formula; symmetry; system; method; result; observed
tetragonal AlIrRuTi; P4mm, No. 99; under an applied pressure of 9 GPa; r2SCAN meta-GGA; volume per atom 13.5 Å³ per atom; -
rock-salt InN; -; +0.8% equibiaxial strain in (001); GFN1-xTB (tight binding); volume per atom 14.6 Å³ per atom; unstrained InN (P63mc): volume = 15.39 Å³/atom (diffraction)
trigonal ordered Ge0.25Si0.75O2; P3, No. 143; -; DFT (PBE); m_e* 0.71 m₀; -
cubic PdPtSi; F-43m, No. 216; -; DFT (PBEsol); "D(E) averaged from about 0.2 eV below to about 0.2 eV above E_F 0.483 states/eV per atom; mean Fermi velocity ⟨v_F⟩ 6.239 10⁵ m/s"; -